First-principles data

1. t-Te, ε_[11$\bar{2}$0] = -1.5%, uniaxial: PET-OMAD-S (machine-learned potential) average volume per atom 31.6 Å3/atom; vs measured: unstrained Te (P3221): volume = 33.77 Å³/atom (diffraction)
2. VNi2AlO6 (R3): MACE-MPA-0 (machine-learned potential) Hill-averaged shear modulus G$_{H}$ 82.51 GPa, E$_{Hill}$ 216.7 GPa, single-crystal elastic constant C11 331.2 GPa, single-crystal elastic constant C12 154.8 GPa, single-crystal elastic constant C13 124.2 GPa, single-crystal elastic constant C33 283.2 GPa